First-principles data

DFT (PBEsol) gives InGa5PSb5 (space group Pmm2, orthorhombic) a volume of 27.9 Å³ per atom.

PBEsol+U gives ScYO2 (space group R-3m) a volume of 15.3 Å³ per atom.

Experiment gives ZnS (16-layer polytype, P63mc) a volume of 19.78 Å³/atom (diffraction). r2SCAN+D3(BJ)-ATM predicts that 9R-ZnS (space group R3m) has a volume of 19.4 Å³ per atom.

MS2 predicts that InSb2 (space group P-3m1, trigonal) has a volume of 27.6 Å³ per atom.

DFT (PBEsol) predicts that LiZn2GaSe4 (space group I-42m) has a volume of 22.5 Å³ per atom.

Measurements on ZnO (P63mc) find a volume of 11.90 Å³/atom (298 K, diffraction). r2SCAN+SOC predicts that h-BN-type ZnO has a volume of 11.3 Å³ per atom.

As measured, TiAl2 (Cmmm) has a volume of 16.09 Å³/atom (diffraction). optB88-vdW gives TiAl2 (space group Pmmn, orthorhombic) a volume of 16.7 Å³ per atom.

hybrid DFT (HSE06) predicts that Mg2GaBiO6 (space group R3) (-4.5% biaxial strain in the (10-10) plane) has a volume of 10.3 Å³ per atom.

BLYP+D3(BJ) gives GaAlNP (space group R3m, rhombohedral) ((0001)-plane biaxial strain: -0.5%) a volume of 15.7 Å³ per atom.

hybrid DFT (HSE06) gives Zr3MnO (space group Pm-3m, cubic) (-2% uniaxial deformation along [110]) a volume of 17.5 Å³ per atom.

PET-OMAD-S (machine-learned potential) predicts that ordered In0.25Ga0.25Al0.5Sb (space group Amm2, orthorhombic) has a volume of 30.3 Å³ per atom.

PBEsol+D3(BJ) predicts that KHClI (space group Pm, monoclinic) (pressure: 8 GPa) has a volume of 21.0 Å³ per atom.

DFT (PBEsol) predicts that YSc3Hf4Ag4 (space group Cm, monoclinic) has a volume of 20.6 Å³ per atom.

Experimentally, unstrained PdSn2 (I41/acd) has a volume of 21.37 Å³/atom (diffraction). DFT (PBEsol) gives PdSn2 (space group Fm-3m) (+3% uniaxial strain along [001]) a volume of 22.5 Å³ per atom.

HISS predicts that ZrRuRhZn (space group Pmmm) has a volume of 15.0 Å³ per atom.

DFT (PBEsol) predicts that Nb4CN3 (space group Amm2) has a volume of 10.8 Å³ per atom.